DFT results

crystal; symmetry; system; functional; remark; result; measured
tetragonal HgPbSSe; #123; -; r2SCAN; -; "density of states N(E) averaged over approximately EF ± 0.2 eV 0.245 states/eV per atom; avg. Fermi velocity vF 6.332 10⁵ m/s"; -
InSbSeTe₂; -; two-dimensional structure; HSE06; -; calculated direct band gap 1.200 eV; -
orthorhombic HInO₂; #31; -; PBEsol; -; calculated direct band gap 1.982 eV; optical gap = 3.7 eV (at an unstated temperature, by diffuse reflectance, on a powder)
rhombohedral Ba₂BiO₆Ta; #148; -; PBEsol; doubtful: the cell is unstable against strain in DFT; "single-crystal elastic constant C11 68.81 GPa; single-crystal elastic constant C12 259.9 GPa; single-crystal elastic constant C13 94.09 GPa; single-crystal elastic constant C33 185.1 GPa; single-crystal elastic constant C44 -130.6 GPa"; -
monoclinic BaBr₂Fe₂P₂; #12; -; PBEsol+U; -; calculated band-gap energy 0.00 eV; -
PbSnPBi; R3m; -; AM05; doubtful: it includes the strain energy of another functional's geometry; formation energy per atom 0.26 eV per atom; -
monoclinic S₆Sn₂Zr; #12; -1.5% biaxial strain in the (001) plane; GLLB-SC; -; electron effective mass m* 0.77 m₀; -
orthorhombic CaCdOTe; #63; -; rev-vdW-DF2; -; formation energy per atom -1.22 eV per atom; -
trigonal Ge₃SiSn₄; #156; -; LAK; -; calculated band-gap energy 0.00 eV; -
CrB-type CaSi; -; -3% uniaxial strain along [010]; SevenNet-l3i5 (machine-learned potential); -; "E_strained − E_unstrained 5.938 meV per atom; uniaxial stress σ (positive in tension) -2.726 GPa"; -
trigonal Mo₅N₈W₃; #164; at 6 GPa; vdW-DF-C09; -; density of states N(E) averaged over approximately EF ± 0.4 eV 0.371 states/eV per atom; -
orthorhombic Al₃InN₆Sc₂; #38; +2% biaxial strain in the (001) plane, other dimensions held; PBE+rVV10L; -; calculated direct band gap 0.929 eV; -
elpasolite Cl₆Cs₂LiY; #225; -1.6% uniaxial strain along [001]; PBE; -; ε(0) 15.6; -
orthorhombic HfO₅W; #31; -; WC; doubtful: it includes the strain energy of another functional's geometry; formation energy per atom -2.78 eV per atom; -
tetragonal AlCoLa₂O₆; #123; at 4 GPa; PBE; doubtful; density of states N(E) averaged over approximately EF ± 0.2 eV 0.147 states/eV per atom; -
rhombohedral O₄SiSn; #166; -; rigid-ion Morse (force field); -; incompressibility 92 GPa; -